1. GeTe₂ (germanium ditelluride) [#14]: DFT-HSE06 calculated energy gap 1.25 eV; vs lab value: GeTe2 (phase not stated): optical gap 0.82 eV (film, annealed at 100 °C, partly crystallised, Tauc plot)
2. K3I2Br [P-3m1]: DFT-HSE06 calculated energy gap 4.94 eV
3. Zn2TaN3 [Cmc21]: G0W0 with spin-orbit coupling calculated energy gap 3.60 eV; vs lab value: Zn2TaN3 (alloy, P63mc): band gap 2.4 eV (film, UV-Vis absorption)
4. CsYSe₂ (cesium yttrium selenide) [#166]: DFT-HSE06 calculated energy gap 2.68 eV
5. Sr₄Al₆MoO₁₆ (strontium aluminum molybdenum oxide) [#119]: DFT-HSE06 calculated energy gap 5.09 eV
6. CsK₂BS₃ [#59]: DFT-HSE06 calculated energy gap 3.53 eV
7. Cu2S [P43212]: DFT-HSE06 calculated energy gap 1.47 eV; vs lab value: Cu2S (phase not stated): band gap 1.2 eV (0 K)
8. NaBiCl4 [P2/c]: DFT-r2SCAN calculated energy gap 3.78 eV
9. CNSOF5 [P-1]: DD-r2SCANH calculated energy gap 9.71 eV
10. intermetallic Ca₂Ni₃Rh [#166]: DFT-PBEsol calculated energy gap 0.00 eV
11. GaTi₃N₂ (gallium titanium nitride) [#194]: OFR2 calculated energy gap 0.00 eV
12. Mg₅Se₄S [#166]: G0W0 with spin-orbit coupling calculated energy gap 3.49 eV
13. TmNiGe₂ (thulium nickel germanide) [#63]: DFT-r2SCAN (remark: 4f levels left out) calculated energy gap 0.00 eV
14. Cu16FeMo7O32 [P1]: DFT-HSE06 calculated energy gap 0.71 eV
15. ilmenite sodium antimonate: DFT-HSE06 calculated energy gap 4.75 eV; vs lab value: band gap 3.6 eV (ilmenite)
16. La₃NdHf₄O₁₄ (lanthanum neodymium hafnium oxide) [#166], start: HSE06: GW (G0W0@HSE06) (remark: 4f levels left out) calculated energy gap 6.74 eV
17. HfNbGaC [P-3m1]: DFT-r2SCAN calculated energy gap 0.00 eV
18. CrTeCl [P3m1]: r2SCAN+rVV10 calculated energy gap 0.56 eV
19. Ba8Zr7TiO24 [P4mm]: r2SCAN0 calculated energy gap 5.40 eV
20. Cu₈Ti₁₅SiO₄₀ [#1]: DFT-r2SCAN calculated energy gap 0.93 eV
21. TbGeO₃Cl [#12]: DFT-HSE06 (remark: 4f levels left out) calculated energy gap 5.94 eV
22. RbTb₂Ag₃Te₅ (rubidium terbium silver telluride) [#63]: r2SCAN+rVV10 (remark: 4f levels left out) calculated energy gap 1.18 eV
23. LiMgAs [F-43m]: G0W0 with spin-orbit coupling calculated energy gap 2.45 eV
24. spinel cobalt(II,III) oxide: DFT-r2SCAN calculated energy gap 1.28 eV